DFT results

Al2Pd3 (Fmmm) was studied in PBE (remark: doubtful: it relaxed to a cell whose proportions differ from the given one's by over 8%), where its theoretical band-gap energy equals 0.00 eV.
BaSrZr2O6 (Amm2) was studied in GW (G₀W₀@PBE), where its theoretical band-gap energy equals 4.76 eV.
AgLiCl2 (R-3m) (+1% strain along the [0001] axis, no transverse cell relaxation) was studied in PBE+D3, where its energy relative to the unstrained structure equals 0.415 meV per atom and its σ_uniaxial (tensile > 0) equals 0.670 GPa.
Within r2SCAN, Ga2MoO6 (P42/mnm) is found to have a bulk elastic modulus of 220 GPa.
Within optB88-vdW, TiPtSi2 (Pm) (uniaxial strain ε = +3% along [100]) is found to have a density of electronic states g(E) within roughly 0.4 eV on either side of the Fermi level of 0.627 states/eV per atom.
A two-dimensional crystal of HfSeTe was studied in r2SCAN, where its theoretical min. direct gap equals 1.022 eV.
Within PBE, simple cubic Sb is found to have a V/N of 30.6 Å^3/atom. Experimentally, Sb (Pm-3m) has a volume of 31.55 Å³/atom (diffraction).
Within PBE+D3(BJ), demicheleite-(Cl) (BiSCl) (-1.5% (001) biaxial strain) is found to have a lattice parameter a of 7.662 Å, a unit cell dimension b of 3.927 Å, a length of lattice vector c of 10.02 Å, a mass density of 6.088 g/cm³, a mean nearest-neighbor separation of 2.737 Å and a smallest first-neighbour distance of sulfur of 2.641 Å. Experiment gives BiSCl (Pnma) a = 7.75, b = 3.994, c = 9.976 Å (powder X-ray diffraction, on the paper's own axes). Experiment gives unstrained BiSCl (Pnma) a density of 6.04 g/cm³ (298 K, X-ray).
BaSnF4 (P21) was studied in PBE, where its V/N equals 19.8 Å^3/atom.
Ba3Ti2SnO9 (Amm2) was studied in PBE, where its E_form equals -2.81 eV atom⁻¹.
Within PBEsol, BaSr2Nb3O9 (P4/mmm) (ε_biax = -2.25% in the (001) plane, all other strains zero) is found to have a mean nearest-neighbor separation of 2.146 Å, a smallest first-neighbour distance of strontium of 2.783 Å and a distance from Sr to its farthest first-shell neighbor of 2.816 Å.
KNaH2O2 (Pm) was studied in PBEsol, where its E_form equals -1.33 eV atom⁻¹.
SnSi2Ge3 (I-4m2) was studied in PBE (remark: doubtful: the gap is so narrow that the bands may be inverted), where its hole conductivity effective mass (directional harmonic mean) equals 0.057 m₀.
A two-dimensional crystal of GeSe (under an in-plane biaxial strain of -1.5%) was studied in HSE06, where its theoretical min. direct gap equals 1.476 eV.
wolframite-type MnWO4 (ε_biax = +4.5% in the (100) plane, all other strains zero) was studied in PBEsol (remark: doubtful), where its theoretical band-gap energy equals 0.97 eV.
Within PBE, Pb2SnHgTe4 (I4/mmm) (remark: doubtful) is found to have a density of electronic states g(E) within roughly 0.4 eV on either side of the Fermi level of 0.274 states/eV per atom.
Within MACE-MPA-0 (machine-learned potential), MnGe3S2Se2 (Imm2) (+1.5% (001) biaxial strain) is found to have an energy relative to the unstrained structure of 4.494 meV per atom and a mean in-plane stress (negative in compression) of 2.242 GPa.
Within PBEsol, α-Ga (uniaxial strain ε = -0.8% along [010]) is found to have a distance from Ga to its farthest first-shell neighbor of 2.772 Å and an average transverse strain of 0.201 %.
CrWN2 (P3m1) (P3m1 order with 6% unlike pairs) was studied in PBE, where its density of electronic states g(E) within roughly 0.4 eV on either side of the Fermi level equals 0.561 states/eV per atom.
Within r2SCAN, PdAu4Cu3Sn4 (C2/m) (uniaxial strain ε = -2.4% along [001]) is found to have a distance from Cu to its farthest first-shell neighbor of 2.927 Å and an average transverse strain of 0.753 %.
Ti3Ta2Ru4Cu (P4mm) was studied in r2SCAN, where its density of electronic states g(E) within roughly 0.2 eV on either side of the Fermi level equals 0.396 states/eV per atom.
In2BSb3 (Imm2) (uniaxial strain ε = -1.2% along [001]) was studied in PBEsol, where its V/N equals 28.0 Å^3/atom.
Within PBEsol, Sc2InN3 (Immm) (-2.4% (001) biaxial strain) is found to have a lattice parameter a of 3.143 Å, a unit cell dimension b of 4.430 Å, a length of lattice vector c of 9.726 Å, a mass density of 6.052 g/cm³, a mean nearest-neighbor separation of 2.198 Å and a smallest first-neighbour distance of nitrogen of 2.189 Å.
La2FeRh2Zn (Pnma) was studied in PBE, where its maximum atom-resolved spin moment equals 2.800 Bohr magnetons.
Within PBE, a two-dimensional crystal of VSe2 (remark: doubtful) is found to have a density of electronic states g(E) within roughly 0.2 eV on either side of the Fermi level of 0.486 states/eV per atom, a spin polarization P close to the Fermi level of -14.63 % and a maximum atom-resolved spin moment of 0.744 Bohr magnetons.
Li3SbS4 (I-43m) was studied in r2SCAN, where its theoretical band-gap energy equals 2.32 eV.
Within PBE, α-KHF2 (uniaxial strain ε = -1.5% along [100]) is found to have an ε(0) of 6.4.
Within PBE, VO (R-3m) is found to have a lattice parameter a of 3.184 Å, a length of lattice vector c of 6.595 Å, a mass density of 5.759 g/cm³, a mean nearest-neighbor separation of 2.142 Å, a smallest first-neighbour distance of oxygen of 2.142 Å and a distance from O to its farthest first-shell neighbor of 2.142 Å. When VO (rock salt, Fm-3m) is measured, the density is 5.55 g/cm³ (298.15 K, highly defective lattice, about 15% below X-ray density, pyknometry).
VNb2N3 (P-6m2) (lattice fixed to that of VW2N3) was studied in PBEsol, where its mean nearest-neighbor separation equals 2.124 Å and its mean Nb-site bond distance (CN = 6) equals 2.174 Å.
Within PBEsol, YTlBr4 (Cmmm) (+2.25% strain along the [001] axis, no transverse cell relaxation) is found to have a theoretical min. direct gap of 2.902 eV.
Within PBEsol, HfC (R3m) (-2.4% (11-20) biaxial strain) is found to have a strain perpendicular to the (11-20) plane of 3.755 %.
W3Mo2Si10 (C2/m) (uniaxial strain ε = +0.5% along [001]) was studied in PET-OMAD-S (machine-learned potential), where its energy relative to the unstrained structure equals 0.388 meV per atom and its σ_uniaxial (tensile > 0) equals 1.821 GPa.